Computed values

| Formula | Symmetry | Case | experimental value | Functional | Remark | Result |
|---|---|---|---|---|---|---|
| Sr15SnGe16O48 | I4mm | - | - | r2SCANh | - | magnetic moment 0.00 μB/atom |
| (001) PtSi15B8P8 surface | #5 | - | - | r2SCAN | - | surface energy 1.42 J/m2 |
| (211) VTiCu6Se8 surface | #216 | - | - | r2SCAN | - | surface energy 0.58 J/m2 |
| (210) AlPtMgLi surface | #216 | - | - | r2SCAN | - | work function 3.68 eV |
| MoTiN2 | #59 | - | - | HSE06 | - | magnetic moment 0.00 μB/atom |
| CaCr4C4 | I4/m | (130) surface | - | r2SCAN | - | surface energy 1.65 J/m2 |
| TiRb2P2 | #72 | - | - | r2SCAN, averaged at 300 K, over all directions | - | mean hole mass 0.47 mₑ |
| GaY3S6 | #36 | - | - | r2SCAN | - | density 3.83 g/cm³; energy above competing phases -8 meV/atom; cohesive energy 5.31 eV/atom |
| (010) Al2BeSiN4 surface | #7 | - | - | DD-RSH-CAM, as a correction to r2SCAN+rVV10 | - | ionisation energy by DD-RSH-CAM 7.32 eV; electron affinity by DD-RSH-CAM -0.15 eV |
| (2-10) PtCa35N12Te18 surface | #1 | - | - | r2SCAN+rVV10 | - | surface energy 0.72 J/m2 |
| (100) Ti8ON3 surface | #65 | sites: 2 | - | RPA, on RPBE's structures | - | adsorption energy of CO in the RPA -2.22 eV |
| FeCoSi | Pnma | double counting: fixed, kelvin: 600 | - | r2SCAN+DMFT at 600 K with a fixed double counting, paramagnetic | - | paramagnet's gap by DMFT 0.0 eV; paramagnet's largest lasting local moment along one axis by DMFT 0.75 μB; largest instantaneous local moment along one axis by DMFT 1.84 μB |
| Cr3B4 | #71 | - | - | a learned potential, on slabs that it relaxed and DFT didn't | - | mean surface energy of the equilibrium shape, from slabs that a learned potential relaxed and DFT didn't 2.85 J/m²; share of the equilibrium shape on its main form of face, from slabs that a learned potential relaxed and DFT didn't 64 %; flatness of the equilibrium shape, from slabs that a learned potential relaxed and DFT didn't 1.038; elongation of the equilibrium shape, from slabs that a learned potential relaxed and DFT didn't 1.11; sphericity of the equilibrium shape, from slabs that a learned potential relaxed and DFT didn't 0.90 |
| Al3FeMn2 | #123 | - | - | r2SCAN | the magnetic order is undecided | largest atomic moment 2.83 μB; magnetisation 0.44 T; size of the spin polarisation at Fermi level 7 %; lead of parallel spins over the best other order -39 meV per magnetic atom |
| NaKSe2O7 | #2 | - | - | DD-r2SCANH with spin-orbit coupling | - | calculated band gap 7.97 eV |
| arsenic monosulfide | #60 | - | AsS (P21/c): bulk modulus = 10.5 GPa (single crystal, hydrostatic single-crystal X-ray diffraction to 5.4 GPa) | r2SCAN+D4 | - | bulk modulus 22 GPa |
| Ba2SiTe4 | #11 | - | - | r2SCAN | - | electronic permittivity by r2SCAN 6.25 |
| (331) AgMg2Sc surface | #225 | - | - | r2SCAN | - | surface energy 1.04 J/m2 |
| monocalcium aluminate | #4 | - | - | r2SCAN | - | magnetic moment 0.00 μB/atom |
| Ti4HfN6 | #63 | - | - | LDA | - | density 7.13 g/cm³; energy above competing phases 12 meV/atom; states at Fermi level 0.33 per eV per atom |
| (001) Cr4Al3GaMg4S16 surface | #10 | - | - | r2SCAN | - | surface energy 0.65 J/m2 |
| Al5Co4Si | #12 | - | - | r2SCAN | - | formation energy -0.38 eV/atom |
| In2Cd5Te8 | #119 | - | - | r2SCAN+rVV10 | - | density 5.75 g/cm³; energy above competing phases 7 meV/atom; cohesive energy 2.60 eV/atom |
| SnRh3Sc2 | #164 | - | - | r2SCAN | - | magnetic moment 0.00 μB/atom |
| (110) Nb13Ti3 surface | #221 | - | - | r2SCAN | - | surface energy 2.12 J/m2 |
| GaAsSe3 | Cmc21 | - | - | r2SCAN+rVV10 | - | binding energy of a hydrogen-like acceptor 17.4 meV; orbital radius of a hydrogen-like acceptor 16.6 Å; binding energy of a hydrogen-like donor 9.1 meV; orbital radius of a hydrogen-like donor 31.4 Å; static permittivity that screens a point charge 25.6 |
| divanadium carbide | #164 | - | - | r2SCAN, harmonic | - | lowest optical phonon at Γ (negative if imaginary) by r2SCAN 217 cm⁻¹; highest phonon at Γ without the LO shift by r2SCAN 684 cm⁻¹; lowest phonon among the waves that double the cell (negative if imaginary) by r2SCAN 97 cm⁻¹; most imaginary phonon (negative, or 0 if there is none) by r2SCAN 0 cm⁻¹; top of the phonon spectrum by r2SCAN 734 cm⁻¹; mean phonon frequency by r2SCAN 406 cm⁻¹ |
| Rh15Co8NiS32 | #166 | - | - | r2SCAN | the magnetic order is undecided | magnetic moment 0.02 μB/atom |
| Ga3AlN4 | Cm | - | - | HSE06 | - | complexity factor of the electrons in HSE06 1; electron mass in HSE06, in the lightest direction 0.22 mₑ; electron mass in HSE06, in the heaviest direction 0.25 mₑ; least vertical distance from the electrons' band to the next, near its edge, in HSE06 1.9 eV; assured complexity factor of the electrons in HSE06 1; assured density-of-states mass of the electrons in HSE06 0.23 mₑ |
| Zn2CaF6 | #60 | - | - | HSE06 | - | calculated band gap 7.00 eV |
| V2GdO4 | #62 | - | - | HSE06 | - | formation energy -2.95 eV/atom |
| SnCdCuAgSe4 | #82 | - | - | HSE06 | - | calculated band gap 0.74 eV |